## CsRbOs4O12 (space group I-4m2)
PBEsol results
min. optical phonon freq. at Γ (imag. as negative): -70.42 cm-1

## silicon(IV) oxide (space group Cmcm, No. 63)
r2SCAN results
cell volume per atom: 18.6 Å^3/atom
experimental value: SiO2 (P3121): volume = 12.62 Å³/atom (diffraction)

## Ge₅Si₉ (space group R3m, No. 160)
PBE results
cell volume per atom: 21.5 Å^3/atom

## tantalum niobium carbide TaNb₅C₆ (space group R32, No. 155), pressure: 3 GPa
rSCAN results
density of states within about 0.4 eV of the Fermi energy: 0.712 states/eV per atom

## HfSi₂N₄ (space group Cc, No. 9), pressure: 2 GPa
PBEsol results
first-shell N bond distance (max.): 1.899 Å
dilatation ΔV/V: -0.997 %

## ordered Sc₀.₈In₀.₂N (space group R3̄m, No. 166), +2% biaxial (0001) strain at constant perpendicular cell length
LDA results
hole effective mass mh* harmonically averaged over directions: 0.558 m₀
average of the two in-plane principal stresses (tension taken as positive): 10.19 GPa

## ordered AlTe₀.₅Se₀.₅ (space group R3m, No. 160)
HSE06 results
calculated band gap: 1.56 eV

## vacancy-ordered double perovskite Cs2SnCl6 (space group Fm-3m)
PBE results
cell volume per atom: 34.4 Å^3/atom
experimental value: volume = 30.97 Å³/atom (diffraction)

## titanium vanadium nitride Ti₃V₂N₅ (space group Immm, No. 71)
MACE-MPA-0 (machine-learned potential) results
ΔHf: -1.50 eV per atom

## cadmium monosulfide (space group P6₃mc, No. 186)
PBEsol results
lattice constant a: 4.126 Å
lattice parameter c: 26.92 Å
ρ: 4.836 g/cm3
average nearest-neighbor distance: 2.525 Å
shortest Cd nearest-neighbour distance: 2.524 Å
first-shell Cd bond distance (max.): 2.527 Å
experimental value: CdS (hexagonal, P63mc): density = 4.82 g/cm³ (298 K)

## chromium disulfide (space group Fd3̄m, No. 227), in the ferromagnetic phase
PBEsol results
lattice constant a: 9.299 Å
ρ: 3.837 g/cm3
average nearest-neighbor distance: 2.319 Å

## tetrataenite (NiFe), ε_[001] = +3%, uniaxial
LDA results
cell volume per atom: 10.4 Å^3/atom
experimental value: unstrained NiFe (P4/mmm): volume = 11.49 Å³/atom (diffraction)

## Cu-Zn compound CuZn (space group P4/mmm, No. 123)
LDA results
remark: doubtful: it includes the strain energy of another functional's geometry
ΔE relative to the CuPt-type structure: -34.06 meV/atom

## marcasite-type RuAs2 (space group Pnnm), +3% biaxial strain in the (001) plane
HSE06@PBE results
remark: doubtful: the k-points may have missed a band edge, or a crossing of bands
calculated band gap: 1.06 eV
experimental value: unstrained RuAs2 (Pnnm): band gap = 0.69 eV (powder, temperature-dependent resistivity)

## ordered Ga₀.₅Al₀.₅P (space group P3m1, No. 156), ε_[112̄0] = +1.5%, uniaxial
PBE results
electron effective mass m*: 0.40 m₀

## ordered Cs₀.₅Na₁.₅S (space group C2/m, No. 12)
PBE+D4 results
calculated band gap: 2.02 eV